* rhombohedral Te3MoO12 (space group R-3, No. 148): DFT-PBE electron effective mass 0.64 electron masses
* orthorhombic TiVN2 (space group Pmm2, No. 25), under biaxial strain of -1% in the (010) plane: DFT (LDA) computed band gap 0.00 eV
* monoclinic Mn6PtNi5 (space group P2/m, No. 10), (010)-plane biaxial strain: -3.6%, cell clamped out of plane: DFT-PBE mean distance to the nearest neighbour 2.466 Å, shortest distance from Pt to its first shell of neighbours 2.581 Å, longest distance from Pt to its first shell of neighbours 2.928 Å
* tetragonal Fe4Co3Pt (space group P4/mmm, No. 123), under biaxial strain of +1% in the (100) plane: DFT-PBE volume 12.2 Å³ per atom
* TiAl2 (space group Cmmm), +2% uniaxial strain along [010], other dimensions held: DFT-PBE (remark: without LO-TO splitting) highest zone-center phonon 340 cm⁻¹
* ordered Sn0.5Ge0.5Bi2Te4, sheet, under an in-plane biaxial strain of +3.6%: DFT-PBEsol (remark: doubtful) hole mass (harmonic mean over directions) 0.692 m_e
* trigonal Zn2AsBr (space group P3m1, No. 156): PBE+D3(BJ) (remark: without LO-TO splitting) highest zone-center phonon 258 cm⁻¹
* trigonal Ge2Fe2O5 (space group P-3m1, No. 164): MS2 density of states within about 0.2 eV of the Fermi level 0.572 states/eV per atom, spin polarisation near the Fermi level -52.98 %, largest spin moment on one atom 3.578 μB
* tetragonal LaLuAl2O6 (space group I-42m, No. 121): optB86b-vdW computed smallest direct gap 3.912 eV
* hexagonal NaBe3NiF9 (space group P-6c2, No. 188): PBE+U lattice constant a 6.426 Å, lattice constant c 9.676 Å
* Ta3NbO10 (space group Amm2), +1.5% uniaxial strain along [100], other dimensions held: DFT-PBE electron effective mass 0.84 electron masses
* orthorhombic ordered GaP0.8As0.2 (space group Imm2, No. 44): HSE06@PBE computed band gap 2.08 eV; vs experimental value: GaP0.8As0.2 (alloy, F-43m): band gap 2.2 eV (300 K)
* SiO2 (space group Fd-3m), at 1.5 GPa: GLLB-SC (remark: doubtful) hole mass (harmonic mean over directions) 1.705 m_e
* tetragonal ordered Mg0.5Zn0.5SnO2 (space group P4/nmm, No. 129): PBE+D3(BJ) lattice constant a 3.880 Å, lattice constant c 15.60 Å, density 5.532 g/cm³, mean distance to the nearest neighbour 2.068 Å, shortest distance from O to its first shell of neighbours 1.999 Å, longest distance from O to its first shell of neighbours 2.253 Å
* trigonal Ga2CS (space group P3m1, No. 156): PBE+D3 hole mass (harmonic mean over directions) 0.296 m_e
* AlInAs2 (space group P3m1): DFT (LDA) (remark: doubtful: it includes the strain energy of another functional's geometry) formation energy -0.15 eV per atom